Experimentally, PbFCl (P4/nmm) at ambient pressure has a volume of 20.32 Å³/atom (diffraction). Calculations on matlockite (PbFCl) (space group #129) (under 6 GPa) with PBEsol yield a V/N of 18.2 A^3/atom.
Calculations on Mo2S3Te (space group P3m1) (+0.75% uniaxial strain along [0001]) with LDA yield a V/N of 18.7 A^3/atom.
With PET-OMAD-S (machine-learned potential), we obtain for tetragonal InSbSe2 (space group #140) a V/N of 26.4 A^3/atom.
With PBE, we obtain for cubic Zn6WO8 (space group #225) a V/N of 11.5 A^3/atom.
Calculations on monoclinic InAlPBi (space group #6) with LDA yield a V/N of 27.6 A^3/atom.
Calculations on hexagonal RuAg (space group #187) with PET-OMat-S (machine-learned potential) yield a V/N of 15.6 A^3/atom.
Calculations on tetragonal CaPd2Ge2 (space group #139) (+3% isotropic strain within the (001) plane) with PBE yield a V/N of 19.7 A^3/atom.
With LDA, we obtain for monoclinic ScInAlN3 (space group #8) (ordered Cm structure with 57% unlike-atom pairs) a V/N of 12.8 A^3/atom.
Calculations on tetragonal NbAlC2 (space group #123) with PBE yield a V/N of 10.6 A^3/atom.
Calculations on chalcopyrite CdSiAs2 with PBEsol yield a V/N of 23.8 A^3/atom.
With MACE-MPA-0 (machine-learned potential), we obtain for tetragonal SrCaZr2O6 (space group #123) a V/N of 14.6 A^3/atom.
With PBEsol, we obtain for Pd3As (space group I-4) a V/N of 14.9 A^3/atom.
Calculations on monoclinic CoFeTiO5 (space group #8) with PET-OMat-S (machine-learned potential) yield a V/N of 11.1 A^3/atom.
With PBE+D3, we obtain for rhombohedral Cd2SSe (space group #166) a V/N of 21.7 A^3/atom.
Calculations on hexagonal MoReP2Cl2 (space group #187) (under 2 GPa) with LDA yield a V/N of 15.6 A^3/atom.
With PBEsol, we obtain for hexagonal Sc6TiTe2 (space group #189) a V/N of 22.4 A^3/atom.
With rev-vdW-DF2, we obtain for monoclinic MnCl2 (space group #12) (-1.2% isotropic strain within the (001) plane) a V/N of 21.9 A^3/atom.
With PET-OMat-S (machine-learned potential), we obtain for tetragonal Ti2CoCu (space group #123) (-0.5% isotropic strain within the (100) plane) a V/N of 13.8 A^3/atom.
Calculations on orthorhombic BaCaCd2Si2 (space group #25) with PBEsol yield a V/N of 26.5 A^3/atom.
Calculations on cubic Cs2TlMnF6 (space group #225) with PBE yield a V/N of 20.3 A^3/atom.
With r²SCAN, we obtain for tetragonal Sr2HfRuO6 (space group #127) (+1% isotropic strain within the (001) plane) a V/N of 12.9 A^3/atom.
Calculations on Hg2STe (space group P-4m2) with Stillinger-Weber (force field) yield a V/N of 29.1 A^3/atom.
Calculations on cubic Ba3AsSb (space group #221) with PBEsol yield a V/N of 45.9 A^3/atom.
With r²SCAN, we obtain for orthorhombic Hf2Ti3N5 (space group #71) a V/N of 10.4 A^3/atom.
With PBEsol, we obtain for Mo4GaSe4S4 (space group Cm) (-0.75% uniaxial strain along [001]) a V/N of 18.4 A^3/atom.
Calculations on tetragonal CoNiSi4 (space group #123) (+1.5% isotropic strain within the (001) plane) with LDA yield a V/N of 12.6 A^3/atom.
Calculations on Ti4C3N (space group Pm-3m) with GFN1-xTB (tight binding) yield a V/N of 9.7 A^3/atom.
With PET-OMAD-S (machine-learned potential), we obtain for tetragonal Sn2ZrTiO6 (space group #123) (under 8 GPa) a V/N of 12.5 A^3/atom.
Calculations on orthorhombic TiSi (space group #65) with optB86b-vdW yield a V/N of 14.4 A^3/atom.
With r²SCAN, we obtain for tetragonal SrPbTi2O6 (space group #123) (-2.4% isotropic strain within the (001) plane) a V/N of 11.7 A^3/atom.
With PBE, we obtain for MgAl3B8 (space group Pmmm) (+1.2% biaxial strain in the (001) plane) a V/N of 8.9 A^3/atom.
Calculations on cubic Mg2Re2O7 (space group #227) with PET-OMat-S (machine-learned potential) yield a V/N of 11.8 A^3/atom.